{"compound": "MoCr3Al2C2", "space_group": "P3m1", "method": "BLYP", "density of states within about 0.2 eV of the Fermi level [states/eV per atom]": 0.767}
{"compound": "ordered ZnS0.5Se0.5", "space_group": "R3m", "method": "PBEsol", "lowest optical phonon at the zone centre (negative if imaginary) [cm⁻¹]": 60.86, "mean electronic relative permittivity": 6.726, "long-wavelength refractive index (mean over directions)": 2.593}
{"compound": "CsAuHgO2", "space_group": "Cmme", "method": "r2SCAN", "computed smallest direct gap [eV]": 1.323}
{"compound": "chalcopyrite CuGaS2", "space_group": "I-42d", "system": "-1.2% biaxial strain in the (110) plane", "expt.": "unstrained CuGaS2 (I-42d): volume 18.72 Å³/atom (diffraction)", "method": "PET-OMAD-S (machine-learned potential)", "volume [Å³/atom]": 18.0}
{"compound": "H6VO3F3", "space_group": "R3m", "system": "at 1.5 GPa", "method": "HSE06", "largest spin moment on one atom [μB]": 1.535}
{"compound": "BaLiBi", "space_group": "P6_3/mmc", "system": "+3.6% shear strain between [0001] and [1-100]", "method": "GW (G0W0 from HSE06)", "computed smallest direct gap [eV]": 1.349}
{"compound": "ScVFe2C", "space_group": "P4/mmm", "method": "PBEsol", "remark": "without LO-TO splitting", "top optical phonon [cm-1]": 721}
{"compound": "In6Al2P3As5", "space_group": "R3m", "method": "HSE06", "computed band gap [eV]": 1.00}
{"compound": "Ni2Cu", "space_group": "P-3m1", "system": "+1.5% biaxial strain in the (0001) plane", "method": "revTPSS", "net moment [μB/atom]": 0.33}
{"compound": "CoNi2Sn8", "space_group": "P-1", "method": "PBEsol", "remark": "without LO-TO splitting", "top optical phonon [cm-1]": 274}
{"compound": "BaCaAl4Se4Te4", "space_group": "C222", "system": "+1.5% uniaxial strain along [010]", "method": "EV93", "computed band gap [eV]": 2.32}
{"compound": "rhombohedral Lu6MoO12", "method": "HSE06", "computed band gap [eV]": 3.38}
{"compound": "InAl2Ga2Sb5", "space_group": "Cm", "system": "Cm order", "method": "PBEsol", "volume [Å³/atom]": 30.0}
{"compound": "ZrPtSe3Te", "space_group": "Cm", "system": "at 1.5 GPa", "method": "rev-vdW-DF2", "volume [Å³/atom]": 24.0}
{"compound": "lithium orthotantalate", "space_group": "I-43m", "method": "r2SCAN", "shear modulus (Hill average) [GPa]": 68.23, "Young's modulus (Hill average) [GPa]": 168.8, "elastic constant C11 [GPa]": 164.6, "elastic constant C12 [GPa]": 77.84, "elastic constant C44 [GPa]": 92.44}
{"compound": "SrGe2Se3", "space_group": "Immm", "method": "PET-OMAD-S (machine-learned potential)", "energy of formation [eV/atom]": -0.79}